Computed values

When C₂H₁₀MoN₂O₁₀S₂ [C2/c] is calculated with r2SCAN+U+rVV10, the volume is 9.0 Å³/atom. As measured, it has a volume of 9.45 Å³/atom (293 K, diffraction). When GaPtPd₂ [P4/mbm] is calculated with r²SCAN, the volume is 14.8 Å³/atom.